Crystal & Symmetry & measured & Theory & Volume [Å³/atom] \\
\hline
tetragonal La5AuTe4 & #87 & - & r2SCAN meta-GGA & 33.6 \\
CrSi2-type NbGe$_2$ & - & - & r2SCAN meta-GGA & 16.2 \\
rhombohedral Fe$_6$CoSn & R-3m & - & r2SCAN meta-GGA & 12.7 \\
hexagonal ErGaO$_3$ & P6$_3$cm & - & r2SCAN meta-GGA & 12.0 \\
tetragonal InPb$_2$Bi & I4/mmm & - & r2SCAN meta-GGA & 30.6 \\
Ca4FeO5 & C2/m & - & r2SCAN+U & 13.0 \\
YPd2Ga3 & P6/mmm & - & r2SCAN meta-GGA & 17.3 \\
K2OsO4 & Pbam & - & r2SCAN+rVV10 & 14.8 \\
orthorhombic Zn$_3$Si$_2$As$_6$H$_4$ & I2$_1$2$_1$2$_1$ & - & r2SCANh & 18.6 \\
orthorhombic BaLu$_2$S$_4$ & Pnma & volume = 24.44 Å³/atom (293 K, diffraction) & r2SCAN meta-GGA & 24.6 \\
SnSi & F-43m & - & r2SCAN+rVV10 & 27.0 \\
BiScO3 & R3c & BiScO3 (C2): volume = 13.73 Å³/atom (diffraction) & HSEsol & 13.4 \\
orthorhombic Cu$_3$GaTe$_4$ & Pmn2$_1$ & - & r2SCAN meta-GGA & 26.0 \\
Si3B4O12 & P1 & - & r2SCAN+rVV10 & 12.2 \\
LiMgZnPS & P3m1 & - & DFT (PBEsol) & 16.4 \\
Ba2HfZrO6 & Fm-3m & - & r2SCAN meta-GGA & 14.7 \\